First-principles data

| Compound | Space group | measured | Functional | Remark | Magnetization M [μ_B/atom] |
|---|---|---|---|---|---|
| triclinic AlSb2Te2Cl4 | P-1 | - | r2SCAN+rVV10 | - | 0.00 |
| monoclinic PtIn15Se16S8 | Cm | - | r2SCAN+rVV10 | the magnetic order is undecided | 0.03 |
| rhombohedral samarium silver selenide SmAg3Se3 | R-3 | - | r2SCAN | 4f moments left out | 0.00 |
| Hf5BSb3 | P63/mcm | - | r2SCAN | - | 0.00 |
| tetragonal scandium carbide ScC | I4/mmm | - | r2SCAN | - | 0.00 |
| hexagonal copper niobium selenide CuNb4Se8 | P63/mmc | - | r2SCAN+rVV10 | - | 0.00 |
| cubic GeTe | Fm-3m | - | r2SCANh | - | 0.00 |
| AgAlO2 | Pna21 | - | r2SCAN | - | 0.00 |
| tetragonal iron cobalt silicide Fe2CoSi | P4/nmm | Fe2CoSi (F-43m): saturation moment per atom 1.22 μB (polycrystal, 5 K, SQUID magnetometry at 5 T) | r2SCAN | - | 1.43 |
| orthorhombic hafnium nickel germanide Hf3Ni4Ge4 | Immm | - | LDA | - | 0.00 |
| AcPdSi3 | I4mm | - | r2SCAN | - | 0.00 |
| cubic vanadium chromium germanide V6CrGe | Pm-3 | - | r2SCAN | - | 0.01 |